Simulation summary

DFT-HSE06 predicts that ScGaN2 in P3m1 (at 10 GPa) has a calculated minimum vertical band gap of 3.763 eV.
DFT-PBEsol gives TiRu2 in I4/mcm a mass density of 9.547 g/cm3, a ⟨d_NN⟩ of 2.516 Å, an a-axis lattice constant of 5.778 Å, a length of lattice vector c of 5.210 Å and a ⟨d_NN⟩ (Ru site, 5-fold coordination) of 2.539 Å.
DFT-r2SCAN gives the scandium indium nitride Sc2InN3 in P-3m1, trigonal a calculated minimum vertical band gap of 2.550 eV.
PET-OMAD-S (machine-learned potential) gives anti-CdI2-type Ta2C (at 3 GPa) a B_0 of 246 GPa.
DFT-PBEsol predicts that the Sc-Rh compound ScRh3 in Pm-3m, cubic has a mean atomic volume of 14.5 A^3/atom. Measurements on it find a volume of 14.93 Å³/atom (diffraction).
DFT-PBEsol gives B3PAsSb in Imm2 a conduction-band effective mass of 0.33 m0.
EAM (force field) predicts that the Ti-Ta-Mo compound TiTaMo2 in P4mm, tetragonal has a minimum optical phonon frequency ω_min at the Γ point (imaginary modes negative) of 126.5 1/cm.
bond-order (force field) gives zinc-blende GaAs in F-43m (+3% biaxial strain in the (111) plane) a total energy per atom referenced to zero strain of 18.93 meV atom⁻¹ and a mean in-plane stress σ_∥ (positive = tensile) of 4.290 GPa.
PET-MAD-S 1.6 (machine-learned potential) predicts that B1 LiF (at 4.5 GPa) has a mean atomic volume of 7.6 A^3/atom. In the lab, LiF (Fm-3m) at ambient pressure shows a volume of 8.17 Å³/atom (diffraction).
DFT-PBEsol predicts that Nb2GaC MAX phase in P63/mmc has a mass density of 7.836 g/cm3, a ⟨d_NN⟩ of 2.329 Å, an a-axis lattice constant of 3.118 Å, a length of lattice vector c of 13.47 Å and a ⟨d_NN⟩ (Nb site, 3-fold coordination) of 2.170 Å. Measurements on it find a density of 7.73 g/cm³ and a = 3.131 Å (Cr2AlC type).
vdW-DF-C09 gives rock-salt ScS a mean atomic volume of 17.2 A^3/atom. As measured, ScS (Fm-3m) has a volume of 17.23 Å³/atom (diffraction).
DFT-PBEsol predicts that Sr2ClF3 in Pn-3m, cubic has a mass density of 3.800 g/cm3, a ⟨d_NN⟩ of 2.668 Å, an a-axis lattice constant of 6.162 Å, a mean separation ⟨d⟩ between fluorine and its 4 closest neighbors of 2.668 Å and a mean separation ⟨d⟩ between chlorine and its 4 closest neighbors of 2.668 Å.
DFT-PBEsol predicts that cristobalite-type BPO4 in I-4, tetragonal (+2% biaxial strain in the (100) plane) has a ν_VRH of 0.076, a polycrystalline longitudinal sound velocity of 7.000 km/s, a polycrystalline shear wave velocity of 4.741 km/s and a Debye temperature from elastic constants of 690.6 K.
CHGNet 0.3.0 (machine-learned potential) predicts that ZnTe in F-43m has a mean atomic volume of 29.7 A^3/atom. In the lab, ZnTe (F-43m) shows a volume of 28.08 Å³/atom (diffraction).
DFT-PBEsol gives TaHfCN in P3m1, trigonal a density of states within about 0.2 eV of the Fermi energy of 0.198 states/eV per atom, a ⟨v_F⟩ of 5.012 10⁵ m/s, a direction-averaged Drude plasma frequency of 3.880 eV, an intraband plasma frequency ω_p (E ∥ ab) of 3.185 eV, an unscreened plasma frequency along c of 4.986 eV and a ⟨ρλ⟩ (orientational average) of 19.43 10⁻¹⁶ Ω m².
DFT (LDA) predicts that the lead silver sulfide PbAg2S2 in P-3m1, trigonal (remark: doubtful: it includes the strain energy of another functional's geometry) has a formation energy of -0.26 eV/atom.
rSCAN predicts that CuAu-ordered In0.5Ga0.5P in P-4m2, tetragonal (+2% biaxial strain in the (001) plane, other dimensions held) has a calculated minimum vertical band gap of 1.113 eV. Measurements on unstrained In0.5Ga0.5P (alloy, F-43m) find a band gap of 1.9 eV (298 K, direct, random alloy (disordered Ga/In)).
DFT-PBE gives L12 In3Y (-3% biaxial strain in the (001) plane) (remark: doubtful) a ⟨v_F⟩ of 6.791 10⁵ m/s.
DFT-PBEsol predicts that β-Cu2BaS2 (-3% biaxial strain in the (001) plane) has a minimum optical phonon frequency ω_min at the Γ point (imaginary modes negative) of 79.92 1/cm, a Tr(κ_L)/3 at 300 K of 2.310 W m⁻¹ K⁻¹, a κ_L (⊥ c, 300 K) of 2.487 W m⁻¹ K⁻¹, a κ_ph ∥ c at 300 K of 1.954 W m⁻¹ K⁻¹ and an isotopically pure lattice thermal conductivity κ_pure at 300 K, averaged over x, y and z of 2.324 W m⁻¹ K⁻¹. Experiment gives unstrained Cu2BaS2 (I4/mmm) a thermal conductivity of 0.86 W/(m K) (polycrystal, 295 K, laser flash) and a thermal conductivity of 0.6 W/(m K) (polycrystal, 295 K, total thermal conductivity).
GW (G0W0@PBE) predicts that 1T-SnSSe (+1% biaxial strain in the (0001) plane) has a calculated minimum vertical band gap of 1.523 eV.
DFT (LDA) predicts that the copper oxide Cu2O in Pn-3m, cubic (+1.5% biaxial strain in the (001) plane) has a total energy per atom referenced to zero strain of 0.739 meV atom⁻¹ and a mean in-plane stress σ_∥ (positive = tensile) of 0.655 GPa.
DFT-PBEsol gives B2 AlIr (-1.5% biaxial strain in the (001) plane) (remark: doubtful) a ⟨v_F⟩ of 3.796 10⁵ m/s.
PET-OMAD-S (machine-learned potential) gives the gallium aluminum phosphide GaAl2P3 in P3m1, trigonal a B_0 of 81 GPa.
DFT-PBEsol gives rock-salt NaF in Fm-3m, cubic (+0.5% biaxial strain in the (001) plane) a mass density of 2.760 g/cm3, a ⟨d_NN⟩ of 2.318 Å, a minimum first-shell coordination distance d_min of F of 2.318 Å, a maximum first-shell bond length around fluorine of 2.334 Å and an ε_⊥ (normal to the (001) plane) of -0.211 %. In the lab, unstrained NaF (cubic, Fm-3m) shows a density of 2.79 g/cm³ (single crystal, 298 K).